| Compound | Space group | System | Theory | Remark | Result | experiment |
|---|---|---|---|---|---|---|
| VNiZn | Imm2 | on the lattice of VNiAg | PBE | - | net magnetization 0.25 μB per atom | - |
| ZnIn2Te4 | I-4 | - | HSE06 | - | theoretical minimum vertical band gap 1.640 eV | smallest direct gap 1.87 eV (reflectivity) |
| ScInAl2N4 | P1 | P1 order with 56% unlike pairs | PBEsol | doubtful: it includes the strain energy of another functional's geometry | total energy with respect to the Pm-ordered phase -9.088 meV per atom | - |
| CsPbBrCl<sub>2</sub> | P4/mmm | +0.75% uniaxial strain along [001] | PET-MAD-S 1.6 (machine-learned potential) | - | strain energy 0.300 meV per atom; uniaxial tensile stress (negative in compression) 0.343 GPa | - |
| In3GaP4 | Cm | -1.5% biaxial strain in the (001) plane | r2SCAN | - | theoretical minimum vertical band gap 0.915 eV | In0.75Ga0.25P (P63mc): band gap 1.6 eV (nanostructure, 10 K, photoluminescence assigned to band-to-band emission) |
| Hf<sub>3</sub>Si<sub>3</sub>N<sub>8</sub> | R-3m | on the lattice of Ge3Si3N8 | LAK | - | theoretical band gap 0.00 eV | - |
| ordered Sn<sub>0.25</sub>Ge<sub>0.5</sub>Si<sub>0.25</sub>O<sub>2</sub> | Pmmm | +0.75% biaxial strain in the (001) plane | PBE+D3(BJ) | - | theoretical minimum vertical band gap 1.149 eV | - |
| Al<sub>2</sub>S<sub>3</sub> (dialuminum trisulfide) | Cc | -3% biaxial strain in the (001) plane | PBEsol | - | theoretical minimum vertical band gap 2.773 eV | unstrained Al2S3 (α, P61): band gap 4.1 eV (300 K) |
| K<sub>3</sub>ClI<sub>2</sub> | P-3m1 | - | r2SCAN | - | m<sub>e</sub>* 0.38 m_0 | - |
| NbAl2 | I4/mmm | at 9 GPa | PBEsol | - | a-axis lattice constant 3.028 Å; unit-cell parameter c 9.924 Å; density ρ 5.359 g/cm³; mean nearest-neighbour distance 2.673 Å; minimum distance from Nb to its nearest neighbors 2.740 Å; longest center-to-vertex distance in the Nb coordination polyhedron 3.253 Å | - |
| TiAl3-type Pd<sub>3</sub>In | I4/mmm | started as I4/mmm (form 2) | PBEsol | - | density ρ 11.52 g/cm³; mean nearest-neighbour distance 2.772 Å; a-axis lattice constant 4.090 Å; unit-cell parameter c 7.484 Å; smallest separation between any palladium atom and another atom 2.772 Å | a = 4.1, c = 7.476 Å |
| InNbO<sub>4</sub> (indium orthoniobate) | Pban | - | PBEsol | doubtful: it includes the strain energy of another functional's geometry | formation energy per atom -2.20 eV atom⁻¹ | - |
| Sb | Im-3m | - | PBE+SOC | - | density of states within about 0.2 eV of the Fermi energy 0.590 states/eV per atom; mean Fermi velocity ⟨v<sub>F</sub>⟩ 14.33 10⁵ m/s | - |
| Ti3CrMo2N6 | P-6 | +1.5% biaxial strain in the (0001) plane | PBEsol | - | net magnetization 0.04 μB per atom | - |
| Ba<sub>6</sub>GeN<sub>2</sub>Te | P-6m2 | +1% biaxial strain in the (0001) plane | PBE | - | strain energy 1.206 meV per atom; mean biaxial stress (tension positive) 0.591 GPa | - |
| NaHg<sub>2</sub> | P6/mmm | - | rVV10 | - | average volume per atom 25.5 A^3/atom | volume 23.58 Å³/atom (diffraction) |
| CdI<sub>2</sub> (cadmium diiodide) | - | 2D sheet, +1% biaxial strain in its plane | PBE | - | ionisation energy 6.48 eV | - |
| AuVF<sub>6</sub> | P4<sub>2</sub>/mcm | - | r2SCAN | - | net magnetization 0.00 μB per atom | - |
| CsCl-type HgMn | Pm-3m | - | PET-OMat-S (machine-learned potential) | - | average volume per atom 18.5 A^3/atom | volume 18.38 Å³/atom (diffraction) |
| Nb<sub>2</sub>O<sub>5</sub> (diniobium pentoxide) | Pmmn | - | r2SCAN | - | m<sub>e</sub>* 0.66 m_0 | Nb2O5 (phase not stated): electron mass 3 m_e (density-of-states) |
| Mg<sub>2</sub>Dy | P6<sub>3</sub>/mmc | - | PBEsol | - | density ρ 4.615 g/cm³; mean nearest-neighbour distance 3.222 Å; a-axis lattice constant 3.262 Å; unit-cell parameter c 16.49 Å; mean distance d<sub>avg</sub> of the 12 nearest atoms from the Dy site 3.329 Å | - |
| SnZnTe<sub>2</sub> | - | 2D sheet | HSE06@PBE | - | theoretical minimum vertical band gap 1.937 eV | - |
| NiAs-type MnSe | P63/mmc | +0.5% uniaxial strain along [1-100] | PET-OMat-S (machine-learned potential) | - | lowest zone-centre optic mode frequency (negative when imaginary) 126.5 1/cm | - |
| KLiSe | P4/nmm | - | r2SCAN+D3(BJ) | - | static relative permittivity 7.4 | - |